formula  symmetry  system  method  average volume per atom [Å³ per atom]  experiment
AgCuCl$_2$  P3m1  external pressure of 2 GPa  PBE+D4  21.0  -
A-type yttrium(III) oxide  P$\bar{3}$m1  +2% biaxial strain parallel to (11$\bar{2}$0)  DFT-PBE  14.0  unstrained Y2O3 (Ia-3): volume = 14.81 Å³/atom (diffraction)
CoNiSiO4  P21/c  -  PBE+U  10.6  -
hafnium orthosilicate  Ima2  under uniaxial strain of +0.5% in the [100] direction  SevenNet-0 (machine-learned potential)  25.5  unstrained HfSiO4 (I41/amd): volume = 10.73 Å³/atom (diffraction)
MnFeCo$_3$Ni$_3$  P4mm  -  DFT-PBEsol  10.6  -
spinel zinc indate  Fd$\bar{3}$m  -  vdW-DF-cx  13.0  -
selenium monosulfide  C2  C2-ordered, unlike-pair fraction 33%  PBEsol+D3  22.5  -
Sn4Ge3C  P-43m  -  PET-MAD-S 1.6 (machine-learned potential)  25.1  -
PtNiSi2  Pmn21  -  vdW-DF-cx  13.7  -
AgTlTe  Pnma  -  DFT (r2SCAN)  28.5  volume = 27.63 Å³/atom (diffraction)
paraelectric LiNbO3  R-3c  -3% biaxial strain in the (0001) plane  SevenNet-0 (machine-learned potential)  10.8  unstrained LiNbO3 (R-3c): volume = 10.29 Å³/atom (diffraction)
RuFeO3  R3m  -  DFT-PBE  12.8  -
ordered NiGe$_{0.5}$Si$_{0.5}$  Pmn2$_1$  under uniaxial strain of -1.2% in the [100] direction  DFT-PBE  13.0  -
ordered Ta$_{0.25}$Nb$_{0.75}$P  Cc  Cc-ordered, unlike-pair fraction 50%  DFT-PBEsol  15.5  -
ordered FeGe$_{0.25}$Si$_{0.75}$  R3  +2% biaxial strain parallel to (0001)  DFT-PBEsol  11.3  -
PbSrHf$_2$O$_6$  P4/mmm  -  DFT (r2SCAN)  13.9  -
Mn$_3$Co$_2$Ni$_7$  P2/m  +1.6% biaxial strain parallel to (001)  MEAM (force field)  11.5  -
β-beryllia  -  -  MACE-MPA-0 (machine-learned potential)  7.2  volume = 6.97 Å³/atom (diffraction)
B1 lanthanum mononitride  -  -  DFT (r2SCAN)  18.6  volume = 18.62 Å³/atom (diffraction)
TaPtS$_4$  P2/m  -  DFT (LDA)  18.3  -
SrTaNb$_2$C$_6$  Cm  -3.6% biaxial strain parallel to (010)  DFT-PBE  12.3  -
ordered Sn$_{0.5}$Si$_{0.5}$O$_2$  P2$_1$  -  DFT (r2SCAN)  17.8  -
wurtzite Si$_{0.5}$Ge$_{0.5}$  -  external pressure of 2 GPa  DFT-PBEsol  20.9  -
CoAgCuPd  P3m1  +0.8% biaxial strain in the (0001) plane  SevenNet-l3i5 (machine-learned potential)  15.7  -
NbVN2  Pmma  +0.5% biaxial strain in the (010) plane  DFT-PBE  9.8  -
zinc tin nitride  R3m  external pressure of 6 GPa  DFT-PBEsol  13.0  -
MoSi2-type Zr$_2$Pd  I4/mmm  -  DFT-PBEsol  19.4  volume = 19.87 Å³/atom (diffraction)
CuSbBr$_4$  P2/m  external pressure of 1 GPa  DFT (LDA)  25.4  -
RbAgO  I4/mmm  -  DFT-PBEsol  23.9  volume = 23.74 Å³/atom (diffraction)
RuNi$_2$Cd  Fm$\bar{3}$m  -  DFT-PBE  13.9  -
epsilon-cobalt monosilicide  -  -3% biaxial strain parallel to (001)  PET-MAD-S 1.6 (machine-learned potential)  10.1  -
Cd5Zn2SSe6  R3m  +1.5% biaxial strain in the (10-10) plane  Stillinger-Weber (force field)  26.3  -